| Formula | Symmetry | System | measured | Functional | Result |
|---|---|---|---|---|---|
| ilmenite magnesium titanate | - | at the r2SCAN geometry | band gap 3.7 eV (298 K) | mBJ | calculated Eg 4.45 eV |
| titanium(III) oxychloride | Pmmn, No. 59 | - | - | optB86b-vdW | spin magnetic moment μS on the titanium atom 0.00 Bohr magnetons |
| ytterbium phosphide | Fm-3m, No. 225 | - | - | BEEF-vdW | E_form -1.13 eV/atom |
| sulvanite Cu3NbSe4 | P-43m | - | a = 5.638 Å (X-ray diffraction) | PBE+D3 | cell length a 5.576 Å |
| KAsSe2 | Cc, No. 9 | - | - | r2SCAN meta-GGA | E_form -0.73 eV/atom |
| Nd3Ga3Ge2O10S3 | P-62c | - | a = 10.016, c = 7.337 Å (hexagonal, single crystal) | revTPSS | cell length a 10.085 Å; unit-cell edge length c 7.366 Å |
| ZrSiO4 | I41/amd | - | C33 490 GPa (zircon), C44 113.6 GPa (ultrasonic pulse superposition and phase comparison), C66 48.92 GPa (zircon, 293 K, resonant ultrasound spectroscopy) | DFT (PBEsol) | C33 466 GPa; C44 104 GPa; C66 46.3 GPa |
| L12 FePd3 | - | - | - | optB88-vdW | volume 14.7 Å3/atom |